DFT (r2SCAN) predicts that In2Au3RhLu2 [P-4m2] has an elastic shear modulus of 25 GPa and an E-modulus of 69 GPa.

Experiment gives MnI2 (P-3m1) an ordered moment of 4.6 μB (trigonal, for Mn, 1.3 K). r²SCAN+rVV10 predicts that MnI2 [P-3m1] has a largest atom-resolved magnetic moment of 4.54 μB, a magnetic polarization J of 0.00 T and an energy of the lowest non-ferromagnetic order relative to the ferromagnetic state of -4 meV per magnetic atom.

DFT (r2SCAN) predicts that Na2CN2 [C2/m] has a computed bandgap of 3.75 eV.

DFT (r2SCAN) gives Cu3IrEu2 [R-3m] a mass per unit volume of 10.88 g/cm^3, a decomposition energy ΔEd (compound minus competing phases) of -15 meV per atom, an E_coh of 4.13 eV per atom and an electronic DOS g(EF) of 0.44 per eV per atom.

DFT (r2SCAN) predicts that Sc2TcO5 [Cmcm] has an enthalpy of formation of -2.97 eV per atom.

DFT (r2SCAN) gives AlLa2Ge2 [Immm] a mass per unit volume of 6.08 g/cm^3, a decomposition energy ΔEd (compound minus competing phases) of 74 meV per atom, an E_coh of 4.63 eV per atom and an electronic DOS g(EF) of 0.40 per eV per atom.

DFT (PBE) predicts that KSiBO4 [P63] has a volume of 12.0 A^3/atom.

DFT (r2SCAN) gives Cs2RbCrF6 [Fm-3m] an enthalpy of formation of -3.15 eV per atom.

r²SCAN+rVV10 predicts that Ca2FeIrO6 [P21/c] has a net magnetic moment μ of 0.00 Bohr magnetons per atom.

r²SCAN+U predicts that MnMgLa2O6 [R-3] has a volume of 11.7 A^3/atom.

DFT (r2SCAN) gives Li2TeF6 [P31m] a mass per unit volume of 4.15 g/cm^3, a decomposition energy ΔEd (compound minus competing phases) of 51 meV per atom and an E_coh of 3.81 eV per atom.

r²SCAN+U gives V(P2)(SO4) [P4/n] a net magnetic moment μ of 0.00 Bohr magnetons per atom.

Experimentally, MnO (Fm-3m) has a volume of 10.99 Å³/atom (diffraction). r²SCAN+U predicts that MnO [P-6m2] has a volume of 11.0 A^3/atom.

DFT (r2SCAN) predicts that BiSnLi [F-43m] has a mass per unit volume of 7.19 g/cm^3, an E_coh of 2.54 eV per atom and an electronic DOS g(EF) of 0.11 per eV per atom.

r²SCANh gives Zr2ON2 [Ibca] an enthalpy of formation of -2.42 eV per atom.

DFT (r2SCAN) gives Ni5Lu [P6/mmm] an elastic shear modulus of 83.6 GPa and an E-modulus of 216 GPa.

DFT (r2SCAN) gives Mo3O8 [Cmmm] an enthalpy of formation of -2.08 eV per atom.

hybrid DFT (HSE06) gives YLu3O6 [R3] a volume of 13.9 A^3/atom.

DFT (r2SCAN) predicts that NbNi6Al [Pmm2] has a volume of 11.5 A^3/atom.

As measured, K2NaGaAs2 (Ibam) has a volume of 27.31 Å³/atom (diffraction). r²SCAN+rVV10 predicts that K2NaGaAs2 [Ibam] has a volume of 26.8 A^3/atom.

DFT (r2SCAN) predicts that Al2ZrLu [R3m] has a net magnetic moment μ of 0.00 Bohr magnetons per atom.

hybrid DFT (HSE06) predicts that Ir2CrSr3O9 [P4/mmm] has a HSE06 band gap of 0.00 eV.

a learned potential, quasi-harmonic to first order, on a structure that the potential relaxed and DFT didn't gives BiLiF6 [R-3] an αL (directional avg., 300 K, ML potential) of 54.2 ppm/K, a thermodynamic Grüneisen parameter at room temperature computed with a machine-learned interatomic potential of 0.99, a thermal pressure coefficient αK_T at room temperature (MLIP) of 2.59 MPa/K, an axial thermal expansivity along a at room temperature using a machine-learned force field of 71.9 ppm/K, an αb (300 K, MLIP) of 71.9 ppm/K and an αc (300 K, MLIP) of 18.8 ppm/K.

DFT (r2SCAN) predicts that HoThAsSe [R3m] has a mass per unit volume of 9.05 g/cm^3, a decomposition energy ΔEd (compound minus competing phases) of 31 meV per atom and an electronic DOS g(EF) of 0.50 per eV per atom.

DFT (r2SCAN) gives RhWTa2 [Fm-3m] an enthalpy of formation of -0.26 eV per atom.

r²SCAN+rVV10 gives Hg4OF2 [Cc] a mass per unit volume of 10.07 g/cm^3 and a decomposition energy ΔEd (compound minus competing phases) of 20 meV per atom.

DFT (r2SCAN) predicts that K3SbS2F4 [P1] has an enthalpy of formation of -2.13 eV per atom.

DFT (r2SCAN) gives NaCuSe [P63mc] an enthalpy of formation of -0.67 eV per atom.

DFT (r2SCAN) predicts that Tl3LiF6 [R-3m] has a computed smallest direct gap of 3.31 eV.

r²SCAN+U gives CrYbTeO6 [P21212] a computed bandgap of 0.42 eV.

G₀W₀@r²SCAN gives AlLiS2 [Pna21] (start: r²SCAN) a smallest direct energy gap from single-shot GW with r²SCAN orbitals and eigenvalues of 6.31 eV and a minimum direct gap minus fundamental gap from G0W0 on top of r2SCAN of 0.00 eV.

r²SCAN+D4 gives Hg5O2I2 [P-1] an enthalpy of formation of -0.28 eV per atom.